DFT results

PBEsol predicts that Ga2MnSi (Fm-3m) (remark: not the ground state) has a calculated band gap of 0.00 eV. GFN1-xTB (tight binding) predicts that NbWMo2S8 (Pmm2) (at 3 GPa) has a cell volume per atom of 16.3 Å³/atom. r2SCAN gives ZrGeO4 (R-3m) an effective mass of electrons of 0.73 m_e. PBEsol predicts that tantalum chromium carbide (Ta₄CrC₅) (R3̄m, No. 166) has a calculated density of 13.23 g cm⁻³, an avg. NN distance r_NN of 2.175 Å, a unit cell dimension a of 3.125 Å, a c-axis length of 37.22 Å and a mean bond length between the Cr site and its 6 nearest neighbours of 2.103 Å. PBE+D3(BJ) gives magnesium tin oxide (MgSn₅O₆) (Cm, No. 8) (remark: doubtful) a static relative permittivity of 17.8. PBEsol predicts that zirconium niobium silicide (ZrNb₃Si₄) (Pmm2, No. 25) has a calculated density of 6.287 g cm⁻³, an avg. NN distance r_NN of 2.603 Å, a unit cell dimension a of 3.609 Å, a lattice parameter b of 7.573 Å, a c-axis length of 4.661 Å and a mean radius of the first coordination shell around the niobium site of 2.837 Å. In the lab, unstrained Mn3AgN (Pm-3m) shows a volume of 12.99 Å³/atom (diffraction). MACE-MPA-0 (machine-learned potential) gives manganese silver nitride (Mn₃AgN) (P4̄m2, No. 115) (-0.5% biaxial strain in the (001) plane) (remark: doubtful) a cell volume per atom of 12.3 Å³/atom. PET-OMat-S (machine-learned potential) gives GaInAsSb (Pm, No. 6) a cell volume per atom of 29.9 Å³/atom. GFN1-xTB (tight binding) gives B₂NP (Cmm2, No. 35) (remark: doubtful) a direction-averaged hole mass m_h (harmonic mean) of 0.494 m_e. In the lab, unstrained SiO2 (phase not stated) shows a band gap of 9.0 eV (300 K). PBE gives silica (Pna2₁, No. 33) (-1.5% uniaxial strain along [001]) a calculated band gap of 5.62 eV. CHGNet 0.3.0+D3(BJ) (machine-learned potential) gives Bi₂TeI (R3̄m, No. 166) (+0.75% biaxial strain in the (0001) plane) a cell volume per atom of 35.9 Å³/atom. BLYP predicts that ordered Rb₀.₅Li₀.₅Au (P4/mmm, No. 123) (at 2 GPa) has an electronic DOS in a window of about ±0.2 eV centered on the Fermi energy of 0.170 states/eV per atom. LAK gives ordered Hf₀.₅Zr₀.₅N (P4/mmm, No. 123) (on the lattice of HfTiN2) an electronic DOS in a window of about ±0.2 eV centered on the Fermi energy of 0.277 states/eV per atom and a Fermi velocity averaged over the Fermi surface of 10.98 10⁵ m/s. PBEsol predicts that yttrium indium gallium nitride (YInGa₂N₄) (Pmmm, No. 47) has a cell volume per atom of 11.8 Å³/atom. PBEsol gives intermetallic FeCo₂ (P6̄m2, No. 187) (+1.2% biaxial strain in the (0001) plane) an electronic DOS in a window of about ±0.2 eV centered on the Fermi energy of 1.530 states/eV per atom, a max. atomic spin moment m_s of 1.926 μ_B and a strain energy of 4.169 meV/atom. PBE gives an isolated sheet of GeBiSbSe₄ (remark: doubtful: it includes the strain energy of another functional's geometry) a formation energy from the elements of -0.25 eV/atom. PBE predicts that CuSbSe₂O₈ (Pm, No. 6) has a calculated E_g^dir of 0.407 eV. PET-MAD-S 1.6 (machine-learned potential) predicts that NbK₆SbSe₈ (R3, No. 146) has a cell volume per atom of 32.7 Å³/atom. PBEsol predicts that ordered Sc₀.₇₅Al₀.₂₅N (Pmmm, No. 47) (+1.5% biaxial strain in the (100) plane, other dimensions held) (remark: without LO-TO splitting) has an ω_max(Γ) of 663 cm-1. PBE gives LaAl2Ga2 (P-3m1) a cell volume per atom of 23.2 Å³/atom. PET-OMAD-S (machine-learned potential) gives HgTl2Te4 (I-4) a bulk modulus B of 25 GPa. r2SCAN+D3(BJ) gives GaBNSb (P6̄m2, No. 187) a cell volume per atom of 19.0 Å³/atom. PBE+U gives TlFeZrF7 (Cmcm) a formation energy from the elements of -3.28 eV/atom. PBE gives an isolated sheet of GaIn₂Bi₃Se₆Te₃ (remark: doubtful) a VBM depth below vacuum of 4.93 eV. MACE-MPA-0 (machine-learned potential) gives cobalt nickel silicide (CoNi₃Si₄) (Pm, No. 6) a cell volume per atom of 11.9 Å³/atom. PBE+D3(BJ) gives TiMoS4 (P2/m) (+3% biaxial strain in the (001) plane, other dimensions held) an electronic DOS in a window of about ±0.2 eV centered on the Fermi energy of 0.632 states/eV per atom, a strain energy of 16.40 meV/atom and a mean in-plane normal stress in the tension-positive convention of 4.842 GPa. PET-OMAD-S (machine-learned potential) predicts that sodium strontium tantalum oxide (NaSrTa₂O₆) (Cmmm, No. 65) (-2% biaxial strain in the (001) plane) has a strain energy of 9.287 meV/atom and a mean in-plane normal stress in the tension-positive convention of -5.931 GPa. PET-OMAD-S (machine-learned potential) gives intermetallic Ag₃Li₃Sn₂ (Pmm2, No. 25) a formation energy from the elements of -0.28 eV/atom. PET-OMat-S+D3(BJ) (machine-learned potential) predicts that zinc cadmium bismuth oxide (ZnCdBi₄O₁₂) (Pm, No. 6) (+0.8% biaxial strain in the (100) plane) has a strain energy of 0.870 meV/atom and a mean in-plane normal stress in the tension-positive convention of 1.212 GPa. MACE-MPA-0 (machine-learned potential) predicts that Al₃Ga₂N₄As (R3m, No. 160) has a c11 of 222.8 GPa, a c12 of 94.42 GPa, a c13 of 49.79 GPa, a c33 of 160.0 GPa and a c44 of -2.27 GPa. PBE gives KSbN₂O₈ (R3̄, No. 148) (-3% biaxial strain in the (0001) plane) a strain along the (0001) plane normal of 3.111 %. PBEsol predicts that lithium silver palladium hydride (LiAg₃Pd₂H₄) (Amm2, No. 38) (+2% uniaxial strain along [100]) has an electronic DOS in a window of about ±0.2 eV centered on the Fermi energy of 0.142 states/eV per atom.